VTi3C4 (Pm-3m); r2SCAN-L; cell volume per atom 10 A^3/atom
Na2NiZnO4 (P2/m), +1.2% uniaxial strain along [100]; HISS; cell volume per atom 10 A^3/atom
A15 IrV3 (Pm-3n), -1.5% [001] uniaxial strain; r2SCAN+SOC; cell volume per atom 13 A^3/atom; vs experiment: unstrained IrV3 (Pm-3n): volume 13.70 Å³/atom (diffraction)
filled beta-cristobalite-type TaCsN2 (Fd-3m); r2SCAN meta-GGA; cell volume per atom 22 A^3/atom